Ni7Ge (Fm-3m, cubic), ε_biax = +1.2% in the (001) plane by r2SCAN → mass density 9.192 g/cc, ⟨dNN⟩ 2.480 Å, shortest Ge nearest-neighbour distance 2.480 Å, distance from Ge to its farthest first-shell neighbor 2.512 Å, strain perpendicular to the (001) plane -1.375 %
MgPbCdSnTe4 (P2/m, monoclinic) by PBEsol → bulk modulus 49 GPa
Rb2CdF4 (I4/mmm, tetragonal), ε_biax = +1.6% in the (001) plane by r2SCAN → average volume per atom 19.7 A^3/atom
Lu2TeS (R-3m, rhombohedral) by PBEsol → average volume per atom 22.3 A^3/atom
Pb3ZnSeTe3 (Cm, monoclinic) by LDA+U → theoretical minimum direct band gap 0.442 eV
MnB2 (Cmmm, orthorhombic) by r2SCAN+rVV10 (remark: not the ground state) → D(E) averaged from about 0.4 eV below to about 0.4 eV above EF 0.419 states/eV per atom, spin polarization around the Fermi energy 28.47 %, largest on-site spin moment 2.695 μB; vs lab value: MnB2 (P6/mmm): ordered moment 2.6 μB (powder, for Mn, neutron diffraction)
Sr2InTaO6 (Fm-3m, cubic), cell parameters taken from Sr2FeTaO6 by GW (G0W0@r2SCAN) → theoretical energy band gap 6.66 eV; vs lab value: unstrained Sr2InTaO6 (P21/c): band gap 3.84 eV (powder, diffuse reflectance)
KSrMgIn (F-43m, cubic) by HSE06 → D(E) averaged from about 0.2 eV below to about 0.2 eV above EF 0.750 states/eV per atom, mean Fermi speed 5.966 10⁵ m/s